Simulation summary

Formula; Space group; Theory; Remark; Average volume per atom [A^3/atom]; measured
Hg3Se2Te4Zn3; #8; PET-MAD-S 1.6 (machine-learned potential); -; 30; -
L12 PdPt3; -; GGA-PBEsol; -; 15; -
FeNiPt; #156; PET-OMat-S (machine-learned potential); -; 13; -
CaMnSi; #129; MACE-MPA-0 (machine-learned potential); doubtful: it relaxed to a cell whose proportions differ from the given one's by over 8%; 21; volume = 20.81 Å³/atom (diffraction)
As2Ga3N; #36; GGA-PBEsol; -; 18; -
BiSSbTe2; #160; PBE+D3(BJ); -; 29; -
LaSi2TaO8; I-4m2; r²SCAN+D3(BJ)-ATM; -; 12; -
orthorhombic ZnSiN2; Pna21; PET-OMat-S (machine-learned potential); -; 11; -
F4NaY; #166; LDA; -; 13; -
Hf3ZrSe8; P2/m; rev-vdW-DF2; -; 25; -
BiCsF6; #148; SevenNet-l3i5 (machine-learned potential); -; 21; volume = 18.78 Å³/atom (diffraction)
AlN3Sc2; #36; GGA-PBEsol; -; 12; -